Simulation summary

With CHGNet 0.3.0 (machine-learned potential), we obtain for Li2HgGeS2Se2 (Fmm2) (biaxially strained by +2% in the (001) plane) a volume per atom of 24.4 A^3/atom.
Calculations on Cu2InAlO4 (P2/m) (biaxially strained by -1% in the (100) plane) with SevenNet-l3i5 (machine-learned potential) yield a volume per atom of 12.0 A^3/atom.
With HSE06+D3, we obtain for CBrN (I4mm) (at a pressure of 2 GPa) a volume per atom of 22.4 A^3/atom.
With DFT-HSE06, we obtain for LiBC4N4 (P-43m) a volume per atom of 16.7 A^3/atom.
Calculations on B3P2As (Pmm2) with DFT-PBEsol yield a volume per atom of 12.2 A^3/atom.
With HSE06+D3, we obtain for BiAsS3 (R3m) a volume per atom of 23.2 A^3/atom.
Calculations on TiNi4Sn3 (I4/mmm) with DFT-r2SCAN yield a volume per atom of 15.0 A^3/atom.
Calculations on In3Al2As2Sb3 (Cm) with DFT-PBEsol yield a volume per atom of 29.7 A^3/atom.
Calculations on Sn2Zr2O (P4/mmm) with DFT-PBEsol yield a volume per atom of 19.4 A^3/atom.
Calculations on MgHgZn2Te4 (Amm2) (biaxially strained by -2% in the (010) plane) with DFT-PBEsol yield a volume per atom of 30.0 A^3/atom.
Calculations on tetragonal TaRu (at a pressure of 8 GPa) with LAK yield a volume per atom of 15.9 A^3/atom. Measurements on TaRu (P4/mmm) at ambient pressure find a volume of 15.37 Å³/atom (diffraction).
Calculations on PbNiO3 (Pm-3m) with HSE12s yield a volume per atom of 10.5 A^3/atom.
With rVV10, we obtain for HfPtSSe3 (Pm) a volume per atom of 23.1 A^3/atom.
Calculations on Sr2NbN3 (C2/c) (biaxially strained by -1% in the (001) plane) with DFT-HSE06 yield a volume per atom of 17.4 A^3/atom.
Calculations on Rh8Al5Ga3 (P1) (P1 site ordering, fraction of unlike pairs = 58%) with DFT-PBEsol yield a volume per atom of 13.7 A^3/atom.
With DFT-PBEsol, we obtain for Fe6GeSn (P4/mmm) a volume per atom of 12.1 A^3/atom.
With SevenNet-0+D3(BJ) (machine-learned potential), we obtain for CdTl4P4Se (R3m) a volume per atom of 28.1 A^3/atom.
Calculations on YHfGe (I4/mmm) with PET-MAD-S 1.6 (machine-learned potential) yield a volume per atom of 23.0 A^3/atom.
With OFR2, we obtain for CsCl-type CoSi (Pm-3m) (-0.5% axial strain in the [111] direction) a volume per atom of 10.4 A^3/atom.
Calculations on Nb2MnIn (P4/mmm) (biaxially strained by -1% in the (001) plane) with DFT-r2SCAN yield a volume per atom of 16.8 A^3/atom.
With DFT-r2SCAN, we obtain for Ag3Pd2Sn (C2) (at 10 GPa) a volume per atom of 15.9 A^3/atom.
With DFT-PBEsol, we obtain for Pd5CuCd4 (P4/mmm) a volume per atom of 15.7 A^3/atom.
With DFT-PBEsol, we obtain for W3Ga (Pm-3n) a volume per atom of 15.2 A^3/atom.
With r2SCAN+D3(BJ), we obtain for C6H5NO2 (P-1) (at a pressure of 2 GPa) (remark: doubtful: two programs disagree under rVV10) a volume per atom of 8.3 A^3/atom. Experimentally, C6H5NO2 (P-1) at ambient pressure has a volume of 9.91 Å³/atom (295 K, diffraction).
Calculations on TaSn2Pt2Se10 (P-3m1) with HSE06+D3(BJ) yield a volume per atom of 21.7 A^3/atom.
Calculations on TiRh2Al5 (Cm) (+1.6% axial strain in the [001] direction) with r2SCAN+D3(BJ) yield a volume per atom of 14.6 A^3/atom.
Calculations on Ga2Si2Se7 (C2/m) with DFT-PBEsol yield a volume per atom of 24.9 A^3/atom.
With OFR2, we obtain for Al2Zr2TeSe (P4mm) a volume per atom of 21.6 A^3/atom.
With AM05, we obtain for Mg2ZnBN3 (P63/mmc) a volume per atom of 12.2 A^3/atom.
With DFT-PBEsol, we obtain for CaPb2Hf3O9 (Cmmm) (at a pressure of 1.5 GPa) a volume per atom of 13.6 A^3/atom.
Calculations on CuHg2GaS4 (Aem2) with DFT-r2SCAN yield a volume per atom of 22.0 A^3/atom.
With MS0, we obtain for Nb6AgPd3 (Amm2) a volume per atom of 16.8 A^3/atom.